HSEsol+SOC run on Ba1 Cu2 Si1 (Pmmn) finished: density of states within about 0.2 eV of the Fermi energy = 0.271 states/eV per atom
r2SCAN meta-GGA run on Ni2 O4 Si1 (Fd-3m), point defect Mg_Ni, 1/8 substitution finished: substitution energy E_sub = -3.87 eV
PBEsol+DMFT run on Ti5Nb3N8 (P-1) finished: largest persistent d-electron local moment in the paramagnet = 0.116 μB, highest instantaneous on-site magnetic moment of the d electrons = 1.592 μB
r2SCAN meta-GGA run on Pd2B (Pnnm), (010) surface, 7.6 Å film finished: work function = 4.51 eV
HSE06 hybrid DFT run on Mn2 Pt5 Zn1, (100) slab, around 8 Å thick, {110} surface in the parent cubic setting, substitutional V on the outermost Mn sites finished: density of states within about 0.2 eV of the Fermi energy = 0.361 states/eV per atom, spin polarization ratio near the Fermi energy = -14.64 %, highest spin moment of any atom = 4.325 μB
HSE06 hybrid DFT run on Ir1 Si1 Ta1 (Pnma), neutral point defect Vac_Ta, relative to the pure elements, supercell of 24 atoms (remark: doubtful: it includes the strain energy of another functional's geometry) finished: formation energy E_f = 3.50 eV
r2SCAN+rVV10 run on In2Al3As5 (Cm), (010) surface, 6.2 Å film finished: EA = 4.77 eV
HSE06 hybrid DFT run on Cu1 In4 Mg1 (I4/mcm), point defect Au_Cu, 1/4 substitution finished: density of states within about 0.4 eV of the Fermi energy = 0.251 states/eV per atom
PET-OMat-S (machine-learned potential) run on Co1 Fe6 Pd5 (Immm) finished: formation energy from the elements = -0.03 eV/atom
HSE06 hybrid DFT run on MgLaNi2P2 (P-3m1), (11-20) surface, 4.0 Å film finished: density of states within about 0.2 eV of the Fermi energy = 0.292 states/eV per atom
DFT (PBEsol) run on Ba2 In1 O6 Ru1 (Fm-3m), point defect P_O, 1/18 substitution (remark: not the ground state; doubtful: the moment doesn't fit the electron count, so bands are partly filled on this k-mesh) finished: total spin magnetic moment of the cell = 7.863 μB, highest spin moment of any atom = 1.573 μB
HSE06+D3(BJ) run on ordered GaTe0.5Se0.5 (C2/m), isolated sheet, 3-layer stack finished: calculated E_gap = 1.57 eV [measured: GaTe0.5Se0.5 (alloy, monoclinic, C2/m): band gap 1.8 eV (nanostructure, photoluminescence)]
LDA+SOC run on Ce1 Ge2 Rh2 (I4/mmm) finished: density of states within about 0.2 eV of the Fermi energy = 1.779 states/eV per atom, maximum absolute local orbital moment = 0.234 μB
HSEsol run on (100)-oriented Nb5 Ti1 surface (Cmmm), film 4.6 angstroms in thickness finished: density of states within about 0.2 eV of the Fermi energy = 1.068 states/eV per atom
DFT (PBEsol) run on ordered Hf1.5Ti0.5GaSi2 (Cm) finished: density of states within about 0.4 eV of the Fermi energy = 0.444 states/eV per atom, Hf2GaSi2–Ti2GaSi2 mixing energy (Immm endmembers as reference) = 9.824 meV per atom
PET-MAD-S 1.6 (machine-learned potential) run on Mo1 Sn1 Te4 (P-6m2), neutral point defect Te_Sn, relative to the pure elements, supercell of 24 atoms (remark: doubtful: it includes the strain energy of another functional's geometry) finished: formation energy E_f = 0.43 eV